DFT results

DFT (PBE) predicts that hcp zinc [P63/mmc, hexagonal] has a mean atomic volume of 15.0 Å^3/atom. As measured, it has a volume of 15.21 Å³/atom (diffraction).

DFT (PBE) gives C2 Nb1 Si1 [R3m, rhombohedral] a mean atomic volume of 12.4 Å^3/atom.

DFT (PBE) gives intermetallic W7Mo [P-4m2, tetragonal] a mean atomic volume of 16.3 Å^3/atom.

MACE-MPA-0 (machine-learned potential) gives intermetallic RhCoAl2 [P4/mmm, tetragonal] a mean atomic volume of 12.6 Å^3/atom.

PET-MAD-S 1.6+D3(BJ) (machine-learned potential) predicts that Cd1 Mg7 S4 Se2 Te2 [Pm, monoclinic] has a mean atomic volume of 25.9 Å^3/atom.

MACE-MPA-0 (machine-learned potential) gives Ge1 Ni1 Pd1 Si1 [Pmc21, orthorhombic] a mean atomic volume of 14.2 Å^3/atom.

SevenNet-0 (machine-learned potential) predicts that Li1 Na1 Nb1 O6 Ta1 [R3, rhombohedral] has a mean atomic volume of 11.8 Å^3/atom.

MACE-MPA-0 (machine-learned potential) gives MgHfZrO5 [Amm2] a mean atomic volume of 13.8 Å^3/atom.

DFT (PBEsol) gives Ti3VO8 [C2/m] a mean atomic volume of 10.2 Å^3/atom.

PET-OMat-S (machine-learned potential) predicts that CoPtCu5 [Cm] has a mean atomic volume of 12.4 Å^3/atom.

vdW-DF-cx gives intermetallic NiIn3 [C2/m, monoclinic] a mean atomic volume of 20.9 Å^3/atom.

DFT (PBE) predicts that ZrCoH3 [Cmcm] has a mean atomic volume of 7.9 Å^3/atom.